Task: estimate the MACE-MPA-0 (machine-learned potential) result for ordered PbTe0.5S0.5 (P4/mmm).
Answer: lowest optical phonon at the zone centre (negative if imaginary) -91.77 cm⁻¹

Q: What does PBE give for ordered AlP0.5As0.5 (P-4m2) ((001) in-plane biaxial strain of +2.4%)?
A: The lowest optical phonon at the zone centre (negative if imaginary) is 124.4 cm⁻¹.

Q: What does Stillinger-Weber (force field) give for ordered Cd0.75Zn0.25S0.75Se0.25 (Pm)?
A: The lowest optical phonon at the zone centre (negative if imaginary) is 88.72 cm⁻¹.

Q: What does PBE give for high-temperature clinoenstatite (magnesium metasilicate) (-0.5% [100] uniaxial strain)?
A: The lowest optical phonon at the zone centre (negative if imaginary) is 115.2 cm⁻¹, the mean electronic relative permittivity is 2.782 and the long-wavelength refractive index (mean over directions) is 1.668.
When unstrained MgSiO3 (Pbca) is measured, the electronic permittivity is 2.66 (along c, 60 K, polarised infrared reflectance). When unstrained MgSiO3 (clinoenstatite, P21/c) is measured, the refractive index is 1.66 (at 589 nm).

Task: estimate the MEAM (force field) result for the Fe-Mn compound Fe5Mn3 (Im-3m).
Answer: lowest optical phonon at the zone centre (negative if imaginary) 99.74 cm⁻¹

Q: What does EAM (force field) give for hcp Fe (P63/mmc) (+1.5% uniaxial strain along [11-20])?
A: The lowest optical phonon at the zone centre (negative if imaginary) is 111.8 cm⁻¹.

Task: estimate the PBEsol result for CdHgZnTe3 (P3m1).
Answer: lowest optical phonon at the zone centre (negative if imaginary) 22.09 cm⁻¹

Task: estimate the PET-OMat-S (machine-learned potential) result for TiHfGe2Si2 (C2).
Answer: lowest optical phonon at the zone centre (negative if imaginary) 114.8 cm⁻¹

Task: estimate the PBE result for lanthanum aluminum silicide (LaAlSi) (I41md).
Answer: lowest optical phonon at the zone centre (negative if imaginary) 106.7 cm⁻¹

Q: What does MACE-MPA-0 (machine-learned potential) give for AuCr2GaO4 (C2/m) (remark: not the ground state)?
A: The lowest optical phonon at the zone centre (negative if imaginary) is -65.19 cm⁻¹.

Q: What does PBE give for ordered RbCl0.5Br0.5 (P4/mmm) ((001) in-plane biaxial strain of +3%)?
A: The lowest optical phonon at the zone centre (negative if imaginary) is 28.50 cm⁻¹, the mean electronic relative permittivity is 2.635, the long-wavelength refractive index (mean over directions) is 1.623 and the birefringence (extraordinary less ordinary index) is -0.009.

Task: estimate the PBE+D3(BJ) result for antimony telluride (R-3m) ((0001) in-plane biaxial strain of +2%).
Answer: lowest optical phonon at the zone centre (negative if imaginary) 52.02 cm⁻¹